tetragonal Cu2EuBaSe2F2 (P4mm, #99), -1% biaxial strain in the (001) plane; HSE06 hybrid DFT; net magnetization 0.88 Bohr magnetons per atom
monoclinic Sn2HfS2Te2Se2 (C2/m, #12); r2SCAN+D3(BJ); D(E) averaged from about 0.2 eV below to about 0.2 eV above EF 0.227 states/eV per atom
rhombohedral ZrTiCN (R3m, #160); r2SCAN meta-GGA; mean atomic volume 11.2 A^3/atom
rhombohedral Ta4HfCN4 (R3m, #160); DFT (PBEsol); mean atomic volume 10.8 A^3/atom
PdAl2 (Fm-3m); DFT (PBEsol); D(E) averaged from about 0.2 eV below to about 0.2 eV above EF 0.386 states/eV per atom; ⟨vF⟩ 10.58 10⁵ m/s; modulus of rigidity (Hill average) 36.57 GPa; E_Hill 99.53 GPa; C11 161.2 GPa; C12 98.28 GPa
orthorhombic perovskite ZrPbO3 (Pbam, #55), +3% biaxial strain in the (001) plane; optPBE-vdW; electron effective mass 0.40 mₑ
orthorhombic In4Co2Nd5 (Pbam, #55); DFT (PBE); lattice parameter along the a axis 8.198 Å; cell length b 18.43 Å; cell parameter along the c axis 3.717 Å
rhombohedral AlGaIn2P4 (R3m, #160), -1.6% biaxial strain in the (0001) plane; PBE0; calculated electronic band gap 2.48 eV [expt.: unstrained Al0.25Ga0.25In0.5P (alloy, F-43m): band gap = 2.25 eV (disordered alloy, at direct-indirect crossover composition)]
C3Si (Pmma), +4.5% biaxial strain in the (001) plane; HSE06 hybrid DFT; maximum first-shell bond length around carbon 1.846 Å; strain perpendicular to the (001) plane -1.928 %
monoclinic ZrHf5C2 (C2, #5); r2SCAN meta-GGA; formation energy per atom -0.53 eV/atom
tetragonal Mo5NbTi2 (P4_2/mmc, #131); PET-OMAD-S (machine-learned potential); modulus of rigidity (Hill average) 46.16 GPa; E_Hill 128.4 GPa; frequency of the highest optical mode at Γ in the computed cell 285.1 cm⁻¹; relative energy E_rel (reference: I4/mmm ordering) 1.891 meV atom⁻¹; VRH Poisson's ratio 0.390; longitudinal sound velocity vl (polycrystalline) 5.358 km s⁻¹
InAl4NAs4 (R3m), on the lattice of InAl4NP4; r2SCAN meta-GGA; nearest-neighbor distance averaged over all atoms 2.245 Å; mean distance between the arsenic site and the 4 closest atoms 2.383 Å
trigonal Ge3SeTe2 (P3m1, #156); r2SCAN meta-GGA; K0 33 GPa
HfSi (Fm-3m); DFT-LDA; formation energy per atom -0.61 eV/atom [expt.: HfSi (Pnma): formation enthalpy = -34 kcal/mol (298 K, listed as formation energy)]
monoclinic S (P2_1/c, #14), at 2 GPa; rev-vdW-DF2; mean atomic volume 21.4 A^3/atom [expt.: S (P21/c) at ambient pressure: volume = 24.41 Å³/atom (diffraction)]
monoclinic C7H8S (P2_1, #4); HSE06+D3; mean atomic volume 10.6 A^3/atom
monoclinic Hf2Ru2C3 (C2/m, #12); r2SCAN meta-GGA; shortest center-to-vertex distance in the Hf coordination polyhedron 2.254 Å; maximum first-shell bond length around hafnium 2.312 Å
K4Ag3AuZr2S8 (C2), +1.6% uniaxial strain along [001]; r2SCAN meta-GGA; calculated minimum direct energy gap 2.025 eV
Al6NP4As (P3m1); evGW0@r2SCAN; calculated minimum direct energy gap 1.363 eV
tetragonal Ni2TaHg (P4/mmm, #123); RPA@r2SCAN; formation energy per atom -0.08 eV/atom
trigonal LaLi3As2 (P-3m1, #164); r2SCAN-L; median energy of optical transitions 3.404 eV
orthorhombic CuCo2Ca2 (Immm, #71); rMS-RPBEl (remark: doubtful: it includes the strain energy of another functional's geometry); formation energy per atom 0.21 eV/atom
hexagonal PdSn6Se2 (P-62m, #189); PET-OMat-S (machine-learned potential); mean atomic volume 25.8 A^3/atom
orthorhombic Pd2AgY3Si2Ge (Amm2, #38); r2SCAN meta-GGA; D(E) averaged from about 0.2 eV below to about 0.2 eV above EF 0.512 states/eV per atom